Simulation summary

Crystal  Space group  System  Functional  Remark  Result  experiment
MoCoSi  F-43m  -  r²SCAN  doubtful: it includes the strain energy of another functional's geometry  formation energy -0.2 eV/atom  -
bcc Sc  -  -  PBE  -  bulk modulus 54 GPa  Sc (α, close-packed hexagonal, P63/mmc): bulk modulus 56.6 GPa (300 K)
NbReGe2Si2  Cm  biaxial ε∥ = -1%, (001) plane  PBE  -  theoretical band gap 0.0 eV  -
CdMnSeTe  R3m  +1% [0001] uniaxial strain  PBEsol  not the ground state  hole mass (harmonic mean over directions) 0.114 m_e; largest spin moment on one atom 4.243 μB; energy relative to the unstrained cell 0.413 meV/atom; uniaxial stress, positive in tension 0.499 GPa  -
HfZrTi2O8  Pm  -1% uniaxial strain along [001]  PBEsol  -  longest distance from Zr to its first shell of neighbours 2.105 Å; mean transverse strain 0.423 %  -
LaNi2P2  I4/mmm  -  PBEsol  -  volume 15 Å³/atom  volume 15.47 Å³/atom (diffraction)
ScAlN2  C2/m  -1% [001] uniaxial strain  PBEsol  -  lattice constant a 10.04 Å; lattice constant b 3.029 Å; lattice constant c 5.206 Å; density 4.250 g/cm³; mean distance to the nearest neighbour 2.091 Å; shortest distance from N to its first shell of neighbours 2.058 Å  -
YSc2N3  Cmcm  -1.5% [010] uniaxial strain  PBE  -  mean electron effective mass 0.37 m_e  -
hexagonal Rb3Sb  P63/mmc  -  HSE06@PBE  -  theoretical smallest direct gap 0.744 eV  Rb3Sb (cubic, Li3Bi type, Fm-3m): band gap 1.0 eV (p-type)
Sr2AlTaO6  P4/mmm  at 4 GPa  HSE06@PBE  -  theoretical band gap 2.9 eV  -
SrO  P4/nmm  -  LDA  -  volume 15 Å³/atom  SrO (Fm-3m): volume 17.01 Å³/atom (diffraction)
Mo2SSe3  -  2D slab, -1% in-plane uniaxial strain perpendicular to the shortest lattice vector  PBEsol  -  theoretical band gap 1.6 eV  -
NaInO2  R-3m  +2.4% (0001) biaxial strain, out-of-plane dimension fixed  PBE  -  mean electron effective mass 0.25 m_e  -
SrCaTi2O6  Cmcm  biaxial ε∥ = +2%, (001) plane  LAK  -  theoretical smallest direct gap 2.603 eV  -
HgCuAs  P4/nmm  under 1.5 GPa  r²SCAN  -  volume 18 Å³/atom  -
Cu2GaAlO4  P-3m1  -  r²SCAN  -  mean electron effective mass 0.57 m_e  -
AuScO2  P63/mmc  -  GW (G0W0@PBE)  doubtful: the step to a band edge, which was taken from another method's bands, may not hold here  theoretical band gap 3.2 eV  -
PdPt2NiSi4  Pm  -  MACE-MPA-0 (machine-learned potential)  -  formation energy -0.6 eV/atom  -
willemite-II Si3N4  -  +3% [001] uniaxial strain  PET-OMAD-S (machine-learned potential)  -  volume 10 Å³/atom  unstrained Si3N4 (P63/m): volume 10.39 Å³/atom (150 K, diffraction)
Zn7S4Se3  R3m  R3m-ordered, unlike-pair fraction 29%  r2SCAN+D4  doubtful: it includes the strain energy of another functional's geometry  energy relative to the R3m order with 14% unlike pairs 0.059 meV/atom  -
AlBN2  Cm  -  PBEsol  -  formation energy -1.0 eV/atom  -
RbAu3S2  C2/m  -2.25% [010] uniaxial strain  PBE  -  theoretical smallest direct gap 1.378 eV  -
Sn2CGe  R3m  -  WC  -  density of states within about 0.2 eV of the Fermi level 0.180 states/eV per atom; mean Fermi velocity 4.464 10⁵ m/s  -
InAlPAs  Pmm2  under 0.5 GPa  SCAN  -  volume 24 Å³/atom  -
NbWTe4  -  sheet, +3% uniaxial strain along a shortest lattice vector  revPBE  doubtful: the average over energy may be far from the value at the Fermi level itself, and can even change the other way  density of states within about 0.2 eV of the Fermi level 0.668 states/eV per atom  -
cubic perovskite RbMgF3  Pm-3m  -  PBE  doubtful  hole mass (harmonic mean over directions) 2.644 m_e  -
RuCo3NiSi10  Cm  -2% [010] uniaxial strain  PET-OMat-S (machine-learned potential)  -  volume 13 Å³/atom  -
KNaMnF6  P321  -  PBE+U  -  volume 17 Å³/atom  -
MoGeSi  Cmcm  -1% biaxial strain in the (010) plane  PBE  -  lattice constant a 4.593 Å; lattice constant b 8.110 Å; lattice constant c 4.588 Å; density 7.642 g/cm³; mean distance to the nearest neighbour 2.632 Å; shortest distance from Mo to its first shell of neighbours 2.631 Å  -
cubic CdS  F-43m  +1.5% [001] uniaxial strain  PBEsol+D3(BJ)  -  energy relative to the unstrained cell 0.445 meV/atom; uniaxial stress, positive in tension 0.412 GPa  -
TbMoFe11  Imm2  -  PBE  -  volume 13 Å³/atom  -
KNiF3  I4/mcm  -  vdW-DF-C09  not the ground state  theoretical band gap 0.3 eV  KNiF3 (cubic perovskite, Pm-3m): band gap 6.2 eV (approximate value)